DFT results

- molybdenum tungsten nitride Mo<sub>3</sub>W<sub>5</sub>N<sub>8</sub> in C2/m, +1.2% uniaxial deformation along [001]: DFT-PBE lattice constant a 9.865 Å, lattice constant b 5.693 Å, lattice constant c 5.836 Å, density 13.37 g/cm³, mean distance to the nearest neighbour 2.191 Å, shortest distance from N to its first shell of neighbours 2.185 Å
- Ti<sub>4</sub>C<sub>3</sub>N in R-3m, under biaxial strain of +0.75% in the (0001) plane: DFT-PBE lattice constant a 3.073 Å, lattice constant c 29.74 Å, density 4.945 g/cm³, mean distance to the nearest neighbour 2.147 Å, shortest distance from Ti to its first shell of neighbours 2.131 Å, longest distance from Ti to its first shell of neighbours 2.191 Å
- tin germanide SnGe<sub>9</sub> in Imm2: DFT-PBEsol lattice constant a 4.081 Å, lattice constant b 20.41 Å, lattice constant c 5.770 Å, density 5.338 g/cm³, mean distance to the nearest neighbour 2.477 Å, shortest distance from Ge to its first shell of neighbours 2.462 Å
- B3 ZnO: DFT-PBE lattice constant a 4.613 Å, density 5.508 g/cm³, mean distance to the nearest neighbour 1.997 Å, shortest distance from O to its first shell of neighbours 1.997 Å, longest distance from O to its first shell of neighbours 1.997 Å [expt.: a = 4.47 Å (zinc-blende); ZnO (hexagonal, P63mc): density = 5606 kg/m³, or 5.606 g/cm³ (293 K)]
- AuSbSSe in R3m, at 4 GPa: DFT-PBEsol lattice constant a 3.881 Å, density 7.066 g/cm³, mean distance to the nearest neighbour 2.380 Å, shortest distance from Se to its first shell of neighbours 2.362 Å, longest distance from Se to its first shell of neighbours 2.362 Å, change in volume -10.02 %
- MoNi4 in I4/m, +1.5% biaxial strain in the (001) plane: DFT-PBE lattice constant a 5.817 Å, lattice constant c 3.491 Å, density 9.296 g/cm³, mean distance to the nearest neighbour 2.534 Å, shortest distance from Ni to its first shell of neighbours 2.533 Å, longest distance from Ni to its first shell of neighbours 2.606 Å [expt.: unstrained MoNi4 (I4/m): a = 5.72, c = 3.564 Å]
- HfTiS<sub>2</sub>Se<sub>2</sub>, 2D form, uniaxial ε = +1.6% along the shortest lattice translation: DFT-PBE lattice constant a 3.658 Å, lattice constant b 6.209 Å, mean distance to the nearest neighbour 2.513 Å, height between the outermost atoms 3.007 Å, shortest distance from Se to its first shell of neighbours 2.563 Å, longest distance from Se to its first shell of neighbours 2.696 Å
- LaYGeI<sub>2</sub> in R3m, under biaxial strain of +3% in the (0001) plane: PBE+D3(BJ) lattice constant a 4.438 Å, lattice constant c 31.04 Å, density 5.216 g/cm³, mean distance to the nearest neighbour 3.091 Å, shortest distance from La to its first shell of neighbours 3.044 Å, longest distance from La to its first shell of neighbours 3.288 Å
- AlB<sub>2</sub>N<sub>2</sub>P in Cm, under biaxial strain of -0.5% in the (001) plane: r2SCAN+D3(BJ) lattice constant a 12.89 Å, lattice constant b 2.934 Å, lattice constant c 8.716 Å, density 2.671 g/cm³, mean distance to the nearest neighbour 1.618 Å, shortest distance from P to its first shell of neighbours 1.803 Å
- EuFe<sub>3</sub>Al<sub>9</sub> intermetallic in C2/m: PBE+U lattice constant a 5.058 Å, lattice constant b 12.71 Å, lattice constant c 6.702 Å, β of the conventional cell 111.1 °
- paraelectric LiNbO<sub>3</sub> in R-3c, under biaxial strain of +1.5% in the (0001) plane: DFT (LDA) lattice constant a 5.207 Å, lattice constant c 13.40 Å, density 4.680 g/cm³, mean distance to the nearest neighbour 1.975 Å, shortest distance from O to its first shell of neighbours 1.974 Å, longest distance from O to its first shell of neighbours 1.979 Å [expt.: unstrained LiNbO3 (R-3c): a = 5.138, c = 13.499 Å (diffraction); unstrained LiNbO3 (trigonal 3m, R3c): density = 4.64 g/cm³ (single crystal)]
- TiNbO4 in Pmn21: DFT-PBEsol lattice constant a 2.946 Å, lattice constant b 9.469 Å, lattice constant c 4.736 Å, density 5.146 g/cm³, mean distance to the nearest neighbour 1.971 Å, shortest distance from O to its first shell of neighbours 1.927 Å
- Ti<sub>3</sub>Co<sub>3</sub>GeSi<sub>2</sub> in P-62m, -1% uniaxial deformation along [1-100]: DFT-PBE lattice constant a 6.003 Å, lattice constant c 3.788 Å, density 6.271 g/cm³, mean distance to the nearest neighbour 2.411 Å, shortest distance from Ge to its first shell of neighbours 2.411 Å, longest distance from Ge to its first shell of neighbours 2.674 Å
- BaNi<sub>2</sub>PAs in I4mm, under biaxial strain of +1% in the (001) plane: DFT-PBEsol lattice constant a 4.001 Å, lattice constant c 11.73 Å, density 6.378 g/cm³, mean distance to the nearest neighbour 2.479 Å, shortest distance from Ni to its first shell of neighbours 2.230 Å, longest distance from Ni to its first shell of neighbours 2.337 Å
- P<sub>2</sub>TeO<sub>8</sub> in Pnnm, under biaxial strain of +4.5% in the (001) plane: DFT-PBE lattice constant a 7.357 Å, lattice constant b 8.106 Å, lattice constant c 5.118 Å, density 3.455 g/cm³, mean distance to the nearest neighbour 1.589 Å, shortest distance from O to its first shell of neighbours 1.459 Å
- calcium holmium cobalt silicide CaHoCo<sub>2</sub>Si<sub>4</sub> in Immm: DFT-PBE lattice constant a 4.067 Å, lattice constant b 8.424 Å, lattice constant c 15.10 Å
- indium aluminum nitride InAlN<sub>2</sub> in Pmc2<sub>1</sub>: DFT-PBE lattice constant a 3.323 Å, lattice constant b 5.812 Å, lattice constant c 5.423 Å, density 5.385 g/cm³, mean distance to the nearest neighbour 1.975 Å, shortest distance from In to another atom 2.148 Å
- tantalum oxide Ta<sub>2</sub>O<sub>5</sub> in Pmmn: DFT-PBE lattice constant a 3.864 Å, lattice constant b 13.11 Å, lattice constant c 3.909 Å, density 7.414 g/cm³, mean distance to the nearest neighbour 1.912 Å, shortest distance from O to its first shell of neighbours 1.866 Å [expt.: Ta2O5 (α (tetragonal)): density = 8.37 g/cm³ (296 K)]
- LaYAl2O6 in P4/mmm, +3% biaxial strain in the (001) plane: DFT-PBE lattice constant a 5.496 Å, lattice constant c 3.691 Å, density 5.626 g/cm³, mean distance to the nearest neighbour 2.052 Å, shortest distance from O to its first shell of neighbours 1.846 Å, longest distance from O to its first shell of neighbours 1.944 Å
- niobium tungsten titanium oxide Nb<sub>2</sub>WTiO<sub>8</sub> in Pm, under biaxial strain of +0.8% in the (001) plane: DFT-r2SCAN lattice constant a 4.888 Å, lattice constant b 2.907 Å, lattice constant c 9.611 Å, density 6.633 g/cm³, mean distance to the nearest neighbour 1.984 Å, shortest distance from Ti to its first shell of neighbours 1.944 Å
- tantalum vanadium nitride Ta<sub>4</sub>VN<sub>5</sub> in P-6m2: DFT-r2SCAN lattice constant a 2.911 Å, lattice constant c 14.19 Å, density 13.47 g/cm³, mean distance to the nearest neighbour 2.190 Å, shortest distance from Ta to its first shell of neighbours 2.209 Å, longest distance from Ta to its first shell of neighbours 2.224 Å
- hafnium tungsten vanadium nitride HfW<sub>2</sub>VN<sub>2</sub> in P4mm: DFT (LDA) lattice constant a 3.062 Å, lattice constant c 7.489 Å, density 14.79 g/cm³, mean distance to the nearest neighbour 2.119 Å, shortest distance from N to its first shell of neighbours 1.977 Å, longest distance from N to its first shell of neighbours 2.245 Å
- Ho11Mn4Pb9 in Cmmm: DFT-PBE lattice constant a 14.09 Å, lattice constant b 21.11 Å, lattice constant c 4.136 Å
- ZrTiS3Se in P3m1, -1% uniaxial strain along [11-20]: r2SCAN+D3(BJ) lattice constant a 3.573 Å, lattice constant c 11.68 Å, density 4.066 g/cm³, mean distance to the nearest neighbour 2.510 Å, shortest distance from S to its first shell of neighbours 2.451 Å, longest distance from S to its first shell of neighbours 2.529 Å